C26H8F4N4S2 in P21/c, at 1.5 GPa by HSE06+D3 -> cell length a 7.725 Å, lattice constant b 6.770 Å, unit-cell edge length c 18.43 Å, ρ 1.802 g/cm³, mean nearest-neighbour distance 1.237 Å, shortest N nearest-neighbour distance 1.155 Å; vs experiment: C26H8F4N4S2 (P21/c): a = 7.961, b = 7.08, c = 19.113 Å (single crystal, 294 K, single-crystal X-ray diffraction, on the paper's own axes)
MgSnBi2 in I-42d, at 1.5 GPa by r2SCAN -> cell length a 6.638 Å, unit-cell edge length c 13.13 Å, ρ 6.438 g/cm³, mean nearest-neighbour distance 2.852 Å, shortest Mg nearest-neighbour distance 2.839 Å, maximum first-shell bond length around magnesium 2.839 Å